Calculated properties

Calculations on P substituting for Te (site 4 of 8) in Hg7ZnTe8 (space group Pm) (1 in 16) with r2SCAN yield a lattice constant a of 7.904 Å, a lattice constant b of 4.555 Å, a lattice constant c of 15.21 Å, a mean distance from the doped site to its 4 nearest neighbours of 2.479 Å and a change in volume per atom of -2.593 %.
With r2SCAN, we obtain for Zr4TiN5 (space group I4/m) a lattice constant a of 7.154 Å and a lattice constant c of 4.537 Å.
Calculations on W at the Ta position (W(Ta)) (next to 8 Ta) in Pt1 Ta8 (space group Fmmm) (site fraction 1/32) with r2SCAN yield a lattice constant a of 4.650 Å, a lattice constant b of 9.903 Å, a lattice constant c of 13.70 Å, a mean distance from the doped site to its 8 nearest neighbours of 2.802 Å and a change in volume per atom of -0.351 %.
Calculations on S at the Br position (S(Br)) in Au1 Br4 Cl2 Cu1 Rb2 (space group I4/mmm) (site fraction 1/12) with r2SCAN yield a lattice constant a of 7.473 Å, a lattice constant c of 10.71 Å, a mean distance from the doped site to its 2 nearest neighbours of 2.302 Å and a change in volume per atom of -0.615 %.
Calculations on As1 In3 Se4 Zn1 (space group P1) with r2SCAN yield a lattice constant a of 5.865 Å, a lattice constant b of 7.154 Å and a lattice constant c of 7.196 Å.
With r2SCAN, we obtain for Hf1 O5 Y2 (space group Cmcm) a lattice constant a of 4.085 Å, a lattice constant b of 11.18 Å, a lattice constant c of 10.81 Å, a density of 5.872 g/cm³, a mean distance to the nearest neighbour of 2.107 Å and a shortest distance between two atoms of 2.010 Å.
Calculations on Al3 Cu2 Ru1 (space group P4/mmm) with r2SCAN yield a lattice constant a of 3.011 Å and a lattice constant c of 8.660 Å.
With r2SCAN, we obtain for Sb at the Ca position (Sb(Ca)) in Ca1 F6 Mn1 (space group Fm-3m) (site fraction 1/4) (remark: doubtful: the cell's symmetry or starting geometry may have kept it from a lower structure) a lattice constant a of 8.123 Å and a change in volume per atom of 0.598 %.
With r2SCAN, we obtain for Bi at the Nb position (Bi(Nb)) (site 2 of 2) in β-NbPt3 (site fraction 1/8) a lattice constant a of 4.932 Å, a lattice constant b of 5.597 Å, a lattice constant c of 9.383 Å, a mean distance from the doped site to its 12 nearest neighbours of 2.902 Å and a change in volume per atom of 1.624 %.
With r2SCAN, we obtain for Zn substituting for Ag in NaAgV2O4F4 (space group P2/c) (1 in 4) a lattice constant a of 9.987 Å, a lattice constant b of 5.859 Å, a lattice constant c of 4.949 Å, a mean distance from the doped site to its 6 nearest neighbours of 2.215 Å and a change in volume per atom of -2.108 %.
Calculations on Fe1 Ge1 Ta1 (space group P6_3mc) with r2SCAN yield a lattice constant a of 4.126 Å and a lattice constant c of 5.982 Å.
With PBEsol, we obtain for TaMnIrRh (space group I-4m2) a lattice constant a of 3.907 Å and a lattice constant c of 7.440 Å.
Calculations on Cd substituting for Hg (5-fold site) in HgTeO3 (space group P-1) (1 in 8) with HSE06 yield a lattice constant a of 6.303 Å, a lattice constant b of 7.486 Å, a lattice constant c of 7.709 Å, a mean distance from the doped site to its 5 nearest neighbours of 2.287 Å and a change in volume per atom of -0.661 %.
Calculations on C1 Hf1 Mg1 Ti2 (space group P4/mmm) with r2SCAN yield a lattice constant a of 4.279 Å and a lattice constant c of 4.473 Å.
With r2SCAN, we obtain for Ga at the Zn position (Ga(Zn)) (site 1 of 2) in Hg1 Mg1 Te4 Zn2 (space group I-4) (site fraction 1/8) a lattice constant a of 6.416 Å, a lattice constant c of 12.38 Å, a mean distance from the doped site to its 4 nearest neighbours of 2.685 Å and a change in volume per atom of 1.161 %.
With r2SCAN, we obtain for Co at the Ni position (Co(Ni)) (site 4 of 5) in Ni12 W1 Zn3 (space group P4/mmm) (4.17% Co-doped) a lattice constant a of 3.561 Å, a lattice constant c of 14.07 Å, a mean distance from the doped site to its 12 nearest neighbours of 2.512 Å and a change in volume per atom of 0.007 %.
With r2SCAN+D3(BJ), we obtain for Ga3 S2 Se1 (space group Cm) a lattice constant a of 18.91 Å, a lattice constant b of 3.649 Å, a lattice constant c of 8.909 Å, a density of 4.311 g/cm³, a mean distance to the nearest neighbour of 2.362 Å and a β of the conventional cell of 118.0 °.
Calculations on Ir3 Rh1 (space group I4/mmm) with r2SCAN yield a lattice constant a of 3.831 Å, a lattice constant c of 15.34 Å, a density of 20.05 g/cm³, a mean distance to the nearest neighbour of 2.699 Å and a shortest distance between two atoms of 2.698 Å.
Calculations on P at the C position (P(C)) in C1 O1 Ti2 (space group I4_1/amd) (site fraction 1/8) with r2SCAN yield a lattice constant a of 4.321 Å, a lattice constant c of 8.879 Å, a mean distance from the doped site to its 6 nearest neighbours of 2.313 Å and a change in volume per atom of 3.995 %.
Calculations on Pb3 S1 Se2 (space group P2_1/m) with HSE06 yield a lattice constant a of 7.473 Å, a lattice constant b of 4.314 Å, a lattice constant c of 10.57 Å, a density of 7.910 g/cm³, a mean distance to the nearest neighbour of 3.026 Å and a β of the conventional cell of 90.00 °.
Calculations on Ge1 Si6 Sn1 (space group P3m1) with r2SCAN yield a lattice constant a of 3.945 Å and a lattice constant c of 13.10 Å.
Calculations on TiSe (titanium monoselenide) (space group P-6m2) with r2SCAN yield a lattice constant a of 3.418 Å and a lattice constant c of 3.380 Å.
In experiments on AsO2 (Pnma), a = 8.597, b = 5.235, c = 7.269 Å (diffraction, on the paper's own axes). With HSE06+D3, we obtain for AsO2 (space group Pnma) a lattice constant a of 8.751 Å, a lattice constant b of 5.249 Å, a lattice constant c of 7.317 Å, a density of 4.226 g/cm³, a mean distance to the nearest neighbour of 1.704 Å and a mean spacing of the layers of 4.375 Å.
Calculations on Al3 Au2 Hf2 Ir1 Zr1 (space group Amm2) with r2SCAN yield a lattice constant a of 4.114 Å, a lattice constant b of 11.68 Å and a lattice constant c of 6.700 Å.
Calculations on La at the Y position (La(Y)) in In1 O6 Y3 (space group R-3) (site fraction 1/12) with HSE06 yield a lattice constant a of 9.534 Å, a lattice constant c of 11.09 Å, a mean distance from the doped site to its 6 nearest neighbours of 2.397 Å and a change in volume per atom of 1.182 %.
With HSE06, we obtain for BeCdSn2As4 (space group I-4) a lattice constant a of 5.838 Å, a lattice constant c of 11.77 Å, a density of 5.454 g/cm³, a mean distance to the nearest neighbour of 2.418 Å and a shortest distance between two atoms of 2.294 Å.
Calculations on As at the N position (As(N)) (site 2 of 2) in Ca1 Ga1 Li1 N2 (space group P2_1/c) (site fraction 1/16) with HSE06 yield a lattice constant a of 5.848 Å, a lattice constant b of 7.043 Å, a lattice constant c of 5.995 Å, a mean distance from the doped site to its 4 nearest neighbours of 2.337 Å and a change in volume per atom of 5.548 %.
Calculations on Hf4GaC3 (space group P63/mmc) with r2SCAN yield a lattice constant a of 3.295 Å and a lattice constant c of 24.48 Å.
Calculations on BaLa4 (space group I4/mmm) with r2SCAN yield a lattice constant a of 3.818 Å, a lattice constant c of 28.08 Å, a density of 5.623 g/cm³, a mean distance to the nearest neighbour of 3.664 Å and a shortest distance between two atoms of 3.625 Å.
Calculations on Cu at the Ag position (Cu(Ag)) (site 3 of 3) in Ag5 Au1 In2 (space group Pbam) (site fraction 1/20) with r2SCAN yield a lattice constant a of 5.923 Å, a lattice constant b of 11.89 Å, a lattice constant c of 4.130 Å, a mean distance from the doped site to its 12 nearest neighbours of 2.906 Å and a change in volume per atom of -0.986 %.
Calculations on As1 In6 N5 (space group Cm) with r2SCAN yield a lattice constant a of 6.323 Å, a lattice constant b of 11.02 Å and a lattice constant c of 6.311 Å.
With r2SCAN, we obtain for Be at the Al position (Be(Al)) (next to 1 As and 3 P) in Al1 As2 Ga2 P1 (space group P3m1) (site fraction 1/8) a lattice constant a of 3.943 Å, a lattice constant c of 19.36 Å, a mean distance from the doped site to its 4 nearest neighbours of 2.280 Å and a change in volume per atom of -1.097 %.